Simulation summary

NbMoCu6 (space group P-6m2, no. 187), at 8 GPa | r2SCAN | volume per atom: 12.5 Å^3/atom
CdV2O6 (space group Fm-3m), at 10 GPa | MACE-MPA-0 (machine-learned potential) | volume per atom: 11.3 Å^3/atom; vs measured: CdV2O6 (C2/m) at ambient pressure: volume = 12.01 Å³/atom (diffraction)
HfSiO4 (space group C2, no. 5), at 3 GPa | LDA | volume per atom: 13.6 Å^3/atom; vs measured: HfSiO4 (I41/amd) at ambient pressure: volume = 10.73 Å³/atom (diffraction)
Na3BN2 (space group P21/c, no. 14), +0.8% biaxial strain in the (100) plane | r2SCAN | volume per atom: 13.7 Å^3/atom; vs measured: unstrained Na3BN2 (P21/c): volume = 13.87 Å³/atom (diffraction)
δ-Ni5Ga3 | PBEsol | volume per atom: 11.4 Å^3/atom; vs measured: volume = 11.92 Å³/atom (diffraction)
CuZn2ScSe4 (space group I-42m), -1% biaxial strain in the (001) plane | optB86b-vdW | volume per atom: 23.5 Å^3/atom
Ca6BiSbN2 (space group Fm-3m, no. 225) | AM05 | volume per atom: 22.6 Å^3/atom
Mo2Ni6Ge3 (space group Pmmn) | PBE | volume per atom: 12.8 Å^3/atom
BaAg2S2 (space group P-3m1, no. 164) | r2SCAN+D3(BJ) | volume per atom: 23.8 Å^3/atom; vs measured: volume = 23.97 Å³/atom (diffraction)
ordered Sn0.25Ge0.5625Si0.1875 (space group Cm, no. 8), -2% biaxial strain in the (100) plane | MACE-MPA-0 (machine-learned potential) | volume per atom: 24.8 Å^3/atom
CsAuCuCl3 (space group Ama2, no. 40), +0.8% uniaxial strain along [100] | PET-MAD-S 1.6 (machine-learned potential) | volume per atom: 28.9 Å^3/atom
Si7C (space group P-43m) | PBEsol | volume per atom: 17.2 Å^3/atom
Ge3Si11 (space group R3m, no. 160) | GFN1-xTB (tight binding) | volume per atom: 22.4 Å^3/atom
La5YO9 (space group R3, no. 146), +3.6% biaxial strain in the (0001) plane | SevenNet-0 (machine-learned potential) | volume per atom: 16.5 Å^3/atom
Al2RuFeO6 (space group R3, no. 146), +1.5% biaxial strain in the (0001) plane | PBEsol (remark: doubtful) | volume per atom: 9.5 Å^3/atom
BaPbRu2O6 (space group P4/mmm, no. 123) | PBE | volume per atom: 12.9 Å^3/atom